Ca₂AuB [No. 160]; DFT-r2SCAN; E_form: -0.2 eV per atom
PdF4 [Fdd2], +2.4% biaxial strain in the (001) plane; DFT-r2SCAN; strain energy: 4.297 meV atom⁻¹; mean biaxial stress (tension positive): 2.321 GPa
NaSe [No. 64]; B3LYP; theoretical band gap: 2.3 eV
BaPdTe [No. 109]; DFT-PBEsol; second-order elastic constant C33: 118.6 GPa; second-order elastic constant C44: 21.14 GPa; Poisson's ratio (Voigt–Reuss–Hill average): 0.317; longitudinal wave velocity of the polycrystalline aggregate: 3.598 km/s; shear sound speed (polycrystalline): 1.862 km/s; elastic-constant Debye temperature T_D: 203.6 K
V₄Se₄Br₃Cl [No. 8]; HSE06+D3(BJ); magnetic moment per atom: 0.7 μB/atom
CaCdAl₈O₁₄ [No. 5]; DFT-HSE06; theoretical direct band gap: 5.203 eV
Mg₂PdO₄ [No. 65]; DFT (LDA); E_form: -2.1 eV per atom
PbSe [No. 194]; DFT-PBEsol; shear modulus (VRH average): 23.71 GPa; E_VRH: 61.71 GPa; second-order elastic constant C11: 66.57 GPa; second-order elastic constant C12: 37.04 GPa; second-order elastic constant C13: 42.98 GPa; second-order elastic constant C33: 97.89 GPa; vs experimental value: PbSe (Fm-3m): shear modulus 25.3 GPa (300 K, ultrasonic pulse-echo), Young's modulus 64.8 GPa
LaZnGa₂Al₄ [No. 123]; r2SCAN+SOC; V/N: 19 Å3/atom
tetragonal BaO₂; DFT-r2SCAN; V/N: 17 Å3/atom; vs experimental value: volume 16.52 Å³/atom (diffraction)
In₂Se₂S [No. 8]; r2SCAN+D3(BJ); E_form: -0.7 eV per atom
Ba₂OsBiO₆ [No. 148], -0.75% uniaxial strain parallel to [11̄00]; DFT-HSE06 (remark: not the ground state; doubtful: the cells may differ in a second way, such as a distortion that only some of them made, so their differences needn't come from the stated change); theoretical band gap: 2.2 eV
Fe₂Pt₃Ni [No. 12]; PET-OMat-S (machine-learned potential); E_form: -0.2 eV per atom
TiPtCuAl [No. 216]; MACE-MPA-0 (machine-learned potential); bulk modulus: 164 GPa
ScTeBr [No. 12]; MACE-MPA-0+D3(BJ) (machine-learned potential); shear modulus (VRH average): 9.61 GPa; E_VRH: 24.77 GPa; Poisson's ratio (Voigt–Reuss–Hill average): 0.288
Sc4Ru3Ir [Im-3m]; DFT-PBEsol; V/N: 16 Å3/atom
BaZnAg3 [I4mm]; PET-OMat-S (machine-learned potential) (remark: without LO-TO splitting); highest phonon wavenumber at q = 0 (without LO–TO splitting): 150 cm-1
GaAl3BAs5 [R3m], -1.5% biaxial strain in the (0001) plane; PET-MAD-S 1.6 (machine-learned potential); lowest zone-center optical phonon frequency (negative if imaginary): 51.86 cm-1
Hf₃C₂ [No. 166]; LDA (VWN); DOS within ~0.2 eV of E_F: 0.470 states/eV per atom
alpha-Ga₂O₃ [No. 167], under biaxial strain of +3% in the (101̄0) plane; PET-OMAD-S (machine-learned potential); V/N: 10 Å3/atom; vs experimental value: unstrained Ga2O3 (C2/m): volume 10.44 Å³/atom (273 K, diffraction)
AgVF₆ [No. 12], -1% uniaxial strain parallel to [010]; DFT-PBEsol; lattice parameter a: 9.608 Å; length of lattice vector b: 5.796 Å; lattice constant c: 5.592 Å; mass density: 3.564 g/cc; mean nearest-neighbour distance: 1.861 Å; minimum first-shell coordination distance d_min of F: 1.790 Å
NaFeS₃ [No. 148], under biaxial strain of +1% in the (0001) plane; DFT-PBEsol (remark: without LO-TO splitting); highest phonon wavenumber at q = 0 (without LO–TO splitting): 425 cm-1
CaBi₂S₄ [No. 63]; DFT-HSE06; theoretical direct band gap: 1.716 eV
Zr₄PdHg [No. 123]; SevenNet-l3i5 (machine-learned potential); lowest zone-center optical phonon frequency (negative if imaginary): 53.65 cm-1